Calculated properties

compound  space group  system  functional  remark  result  observed
GaN  -  +2% biaxial strain in the (0001) plane  DFT (LDA)  -  volume 11.8 Å^3/atom  unstrained GaN (P63mc): volume 11.52 Å³/atom (diffraction)
InAgAu₂  Pmm2, No. 25  -  PET-OMat-S (machine-learned potential)  -  formation energy from the elements -0.14 eV/atom  -
Ge₂InSbTe₅  P3m1, No. 156  -1.6% uniaxial strain along [1-100]  rVV10  -  calculated band-gap energy 0.00 eV  -
Hg2BiCl  R3m  -  MACE-MPA-0 (machine-learned potential)  -  formation energy from the elements -0.17 eV/atom  -
TaPb₂LaO₆  Fm-3m, No. 225  -  SevenNet-0 (machine-learned potential)  without LO-TO splitting  top zone-centre optical mode 777 1/cm  -
WNiO₄  P2/c, No. 13  spins alternating (001) planes  vdW-DF  -  net spin moment 0.00 μB per atom  -
Ga₃Ni₁₂Hf  P4/mmm, No. 123  +1% biaxial strain in the (001) plane  DFT (LDA)  -  highest spin magnetic moment among all atomic sites 0.000 Bohr magnetons; strain energy per atom 1.314 meV/atom; half-trace of the in-plane stress tensor (compression negative) 2.016 GPa  -
Al₄As₃Sb  Cm, No. 8  +1.5% biaxial strain in the (010) plane  HSE06@PBE  -  calculated direct band gap 1.551 eV  -